compound, symmetry, system, theory, formation energy [eV/atom], lab value
BaGaGe5, "C2, monoclinic", -, GGA-PBEsol, -0.19, -
Eu2SnS4, "Ama2, orthorhombic", -, GGA-PBE, -1.38, -
Ba2AlMoO6, I4/mmm, -, r2SCAN+U, -2.90, -
GdAuBi, "F-43m, cubic", -, r²SCAN, -0.69, -
CsPbInSe3, "Cmcm, orthorhombic", -, GGA-PBE, -0.79, -
LaAg2, "Imma, orthorhombic", -, r²SCAN, -0.30, -
Cs2Se3, "Cmc21, orthorhombic", -, GGA-PBE, -0.84, -
Hf2Sn3O10, "C2/m, monoclinic", -, r²SCAN, -2.57, -
Mn3As2, P-4m2, -, r²SCAN, -0.44, -
Co2CuAl3, "P-3m1, trigonal", -, r²SCAN, -0.41, -
ordered Hf0.5Zr0.5Cl4, "P2, monoclinic", -, GGA-PBE, -1.87, -
MgAl2H8 (magnesium aluminium hydride), "C2/m, monoclinic", -, r2SCAN+rVV10, -0.11, "MgAl2H8 (P-3m1): formation enthalpy -70.6 kJ/mol (powder, 298.15 K, calorimetry)"
Cs2LiLaBr6 (cesium lanthanum lithium bromide), "P-3m1, trigonal", -, r2SCAN+rVV10, -2.08, -
LaCo2As2, "I4/mmm, tetragonal", without spin polarization, r²SCAN, -0.70, -
Pb3PO2F7, "Pm, monoclinic", -, r2SCAN+rVV10, -2.54, -
NaAu(IO3)4, "P1, triclinic", -, GGA-PBE, -0.40, -
ThIr2B2, "I4/mmm, tetragonal", -, r²SCAN, -0.75, -
cubic barium metastannate, "Pm-3m, cubic", -, r2SCANh, -2.46, -
L12 CoNi3, -, -, GGA-PBE, 0.01, -
AcBi2NiReO9, "Pna21, orthorhombic", -, r2SCAN+U, -2.00, -
Cs3Hf2F11, "I4/mmm, tetragonal", -, r²SCAN, -3.75, -
BC2N, "Pmmn, orthorhombic", -, r2SCANh, -0.44, -
Pu2O2S (plutonium(III) oxysulfide), "P-3m1, trigonal", -, r²SCAN, -3.12, -
Be2BrF3, "Ima2, orthorhombic", -, r²SCAN, -2.91, -
ErPt2In, P63/mmc, -, r²SCAN, -1.10, -
PbO2 (plumbic oxide), "Pnma, orthorhombic", -, GGA-PBE, -0.66, "PbO2 (tetragonal, P42/mnm): formation enthalpy -0.9584 eV/atom (298 K)"
Pb2HfF8, "Pnma, orthorhombic", -, HSE06, -3.12, -
CsRe3Te3, "P63/m, hexagonal", -, r2SCAN+rVV10, -0.15, -
CuPdPtS3, "Imm2, orthorhombic", -, r²SCAN, -0.41, -
Sr2PbTeO6, "C2/m, monoclinic", -, r²SCAN, -2.09, -
Zr2W3C5, P63/mmc, -, r²SCAN, -0.41, -
KMo2F7, C2, -, r2SCAN+U, -2.78, -